Zn2VIO7 in Pc by r2SCAN meta-GGA => lattice thermal conductivity κa at 300 K from r2SCAN BTE calculations 1.95 W/m-K, lattice thermal cond. κ_latt ∥ b (T = 300 K, r2SCAN, Boltzmann eq.) 1.26 W/m-K, phonon thermal conductivity along the c axis at 300 K from r2SCAN Boltzmann transport calculations 1.76 W/m-K, thermal-conductivity-weighted median phonon mean free path at 300 K from r2SCAN BTE calculations 12.7 nm, mean κ_lat at 300 K with no phonon–isotope scattering (r2SCAN phonon BTE) 1.66 W/m-K, 4-phonon to total scattering rate ratio for heat-carrying modes (phonon BTE, r2SCAN, 300 K) 14.0 %
spinel MgSc2Se4 in Fd-3m, cubic by r²SCAN+rVV10 => net magnetic moment μ 0.0 μB/atom
Sr6ScAl(BO3)6 in R-3 by r²SCAN0 => electronic part of the relative permittivity (εel) 2.88, lowest optical phonon frequency at Γ 107 cm^-1, wavenumber of the highest vibrational mode at the Brillouin zone center with TO–LO splitting 1405 cm^-1
YMn3Al4O12 in Im-3 by r²SCAN+U => shear modulus μ 149 GPa, Young's modulus (Y) 368 GPa
Ga2Mg2N4Sr in Cm, monoclinic by r2SCAN meta-GGA => enthalpy of formation -0.8 eV atom⁻¹
GaHf2NZr in Cmcm, orthorhombic by r2SCAN meta-GGA => enthalpy of formation -1.1 eV atom⁻¹
BiCuP2Se6 in R-3, rhombohedral, gap: HSE06, wavelength: 589, thickness: 500 by an independent-particle absorption spectrum (r²SCAN+rVV10, shifted to HSE06's gap) => calculated optical absorption edge minus bandgap 0.29 eV, optical constant n at 589 nm 3.56, refractive-index anisotropy at 589 nm 0.697
Na2PdSe2 in Cmc21, (021) surface by r²SCAN+rVV10 => surface energy 0.5 J/m²
Ga2AlAsSe3 in P1, (100) surface by r2SCAN meta-GGA => surface energy 0.5 J/m²
Zr2Co3Ge4 in Cmce by r2SCAN meta-GGA => volume per atom 14 A^3/atom
CuPd2V in I4/mmm, tetragonal by r2SCAN meta-GGA => net magnetic moment μ 0.0 μB/atom
Al2S3 in R-3c, rhombohedral by HSE06 hybrid DFT => calculated bandgap 3.4 eV; vs experiment: Al2S3 (wurtzite): band gap = 4.1 eV (298 K)
cubic perovskite O3SrTi by r²SCANh => volume per atom 12 A^3/atom; vs experiment: volume = 11.91 Å³/atom (diffraction)
CoFe7 (211) surface in Im-3m, cubic by r2SCAN meta-GGA => surface energy 2.7 J/m²
GeO16Pb7 in Immm, orthorhombic by HSE06 hybrid DFT => calculated bandgap 0.2 eV
AgTe3 in Im-3m, cubic by G₀W₀@r²SCAN => mean free path for inelastic scattering of 5 eV electrons at the G0W0 level 3.9 nm, G0W0 quasiparticle lifetime of holes 2 eV below the Fermi level 4.1 fs, hot-hole inelastic mean free path λh at 2 eV from one-shot GW 4.0 nm
HoSnBi in Cmcm by r²SCAN+rVV10 => ρ_calc 10.01 g cm⁻³, ΔE vs. competing phases 64 meV per atom, DOS at the Fermi level 0.36 per eV per atom
rocksalt BiGd by r²SCAN, with independent particles => extinction coefficient k of the film at 365 nm 1.98, 365 nm refractive index (RI) of the film 2.96
CsTlSiS3 in C2/m by r²SCAN+rVV10 => ρ_calc 4.33 g cm⁻³, ΔE vs. competing phases -8 meV per atom, atomization energy per atom 3.90 eV atom⁻¹
BeTe4Zn3 in P-43m, cubic by r²SCAN+rVV10 => ρ_calc 5.56 g cm⁻³, ΔE vs. competing phases 11 meV per atom, atomization energy per atom 2.86 eV atom⁻¹
Ga2OTi6 in Fm-3m, cubic by r2SCAN meta-GGA => volume per atom 15 A^3/atom
Cs2F6FeTl in Fm-3m, cubic by r²SCAN+U => net magnetic moment μ 0.0 μB/atom
Ba9Ca3La4Fe8O30 in P1 by r²SCAN+U => calculated minimum vertical gap between the valence and conduction bands 2.88 eV, calculated energy gap including spin-orbit interaction 2.73 eV
BiO4Sc in I41md, tetragonal by r²SCAN+rVV10 => orientation-averaged dn/dp -8.66 10⁻³ per GPa, maximum stress-optic coefficient 6.30 per TPa, maximum acousto-optical figure of merit n⁶p²/(ρv³) for longitudinal sound waves 9.58 10⁻¹⁵ s³/kg, max. Brillouin FOM (n⁷p²/ρv) 1083.6 10⁻⁹ m² s/kg